Calculated properties

Calculations on monoclinic Ti$_3$NiSi$_3$ in C2/m, No. 12 with DFT (r2SCAN) yield an average formation energy E$_f$ for a vacancy set of 1.88 eV. With r2SCAN+rVV10, we obtain for the (010) face of monoclinic Sb$_4$Te$_5$Se in Cm, No. 8 a specific surface energy of 0.5 J/m^2. With r2SCAN+rVV10, we obtain for SrCu2Al3 in Cmcm a ΔH$_f$ of -0.3 eV per atom. With optB86b-vdW, we obtain for Tl2SrTe2 in R-3m a calculated energy gap of 1.1 eV. Calculations on the (211) face of cubic Y$_4$As$_3$ in I$\bar{4}$3d, No. 220 with DFT (r2SCAN) (remark: on the second side of (211), next to Y) yield a r²SCAN barrier height E$_b$ for dissociative chemisorption of gaseous CH$_4$ of 0.454 eV, a ΔE‡_diss(CH$_4$*, r²SCAN) of 0.69 eV, a transition-state energy E$_{TS}$ for dissociative adsorption of CH$_4$ (r²SCAN) of 0.45 eV and a final-state energy for CH$_4$ dissociation onto adjacent sites (r2SCAN) of -1.31 eV. Calculations on the (10$\bar{1}$4) face of L11 AgSbTe$_2$ (slab: large) with DFT (r2SCAN) yield an energy of oxygen adsorption with the regularized-restored SCAN (r²SCAN) functional of 1.68 eV. Calculations on rhombohedral NbTeSe in R3m, No. 160 with r2SCAN+rVV10 yield a ΔH$_f$ of -0.8 eV per atom. Calculations on tetragonal TiTaSe in P4/nmm, No. 129 with vdW-DF-cx yield a density of 9.37 g/cm3, a formation energy with respect to competing phases of 344 meV per atom and a N(E$_F$) of 0.96 per eV per atom. With DFT (r2SCAN), we obtain for orthorhombic Sc$_6$GaSi$_2$ in Immm, No. 71 a density of 3.56 g/cm3, a formation energy with respect to competing phases of 36 meV per atom, a cohesive energy of 4.66 eV per atom and a N(E$_F$) of 0.59 per eV per atom. With DFT (r2SCAN), we obtain for tetragonal Pt$_{17}$Zn$_4$Sb$_2$S in P4mm, No. 99 (nonmagnetic calculation) a density of 17.19 g/cm3, a cohesive energy of 4.90 eV per atom and a N(E$_F$) of 0.457 per eV per atom. With r2SCAN+rVV10, we obtain for In2TeSe4 in I4/m a mean atomic volume of 29 Å^3/atom. With DFT (r2SCAN), we obtain for the (001) surface of Ce2Pd9Sb3 in Cmcm a specific surface energy of 1.2 J/m^2. Calculations on the (110) face of tetragonal B$_{16}$BiAs$_8$P$_7$ in I$\bar{4}$, No. 82 with DFT (r2SCAN) (remark: may be polar) yield a specific surface energy of 1.8 J/m^2. Calculations on monoclinic InNbO$_4$ with DFT (r2SCAN) yield an elongation of the equilibrium morphology of 1.27, a flatness of the Wulff construction of 1.15, a Wulff area fraction of the main facet family of 36 %, a weighted surface energy γ̄ (Wulff shape) of 1.077 J/m^2, a formation energy E$_f$ of 5 nm NPs of -2.402 eV per atom and a sphericity of the Wulff shape of 0.90. With r2SCAN+rVV10, we obtain for SrGe(PO4)2 in C2/m a mean atomic volume of 12 Å^3/atom. In the lab, SrGe(PO4)2 (C2/c) shows a volume of 12.17 Å³/atom (293 K, diffraction). With hybrid DFT (HSE06), we obtain for tetragonal Ag$_2$InGaS$_4$ in I$\bar{4}$2m, No. 121 a calculated energy gap of 1.5 eV. Calculations on the (11$\bar{1}$) face of monoclinic Mg$_7$HgCd$_{16}$S$_{24}$ in Pm, No. 6 with DFT (r2SCAN) yield a specific surface energy of 0.5 J/m^2. Calculations on monoclinic Al$_4$Si$_2$O$_8$(OH)F$_3$ in Pc, No. 7 with DFT (r2SCAN) yield a self-trapped hole (STH) level above E$_v$ of 2.49 eV and a STH binding energy of 1.026 eV. With r2SCAN+U, we obtain for triclinic Ca$_{16}$Cr$_{15}$TaO$_{48}$ in P$\bar{1}$, No. 2 a ΔH$_f$ of -2.7 eV per atom. With DFT (r2SCAN), we obtain for La2PdO4 in Cmce a total magnetic moment per atom of 0.0 μB/atom. With DFT (r2SCAN), we obtain for the (11$\bar{1}$) face of monoclinic Tl$_2$Te$_3$ in C2/c, No. 15 a specific surface energy of 0.2 J/m^2. With r2SCAN+U, we obtain for orthorhombic CrVO$_4$ in Cmcm, No. 63 a mean atomic volume of 12 Å^3/atom. As measured, CrVO4 (Cmcm) has a volume of 11.38 Å³/atom (diffraction). Calculations on the (21$\bar{3}$7) face of rhombohedral Fe$_4$Rh$_3$ in R$\bar{3}$m, No. 166 with DFT (r2SCAN) yield a specific surface energy of 2.3 J/m^2. Calculations on hexagonal K$_6$MnTe$_4$ in P6$_3$mc, No. 186 with hybrid DFT (HSE06) yield a calculated E$_g$^dir of 2.55 eV.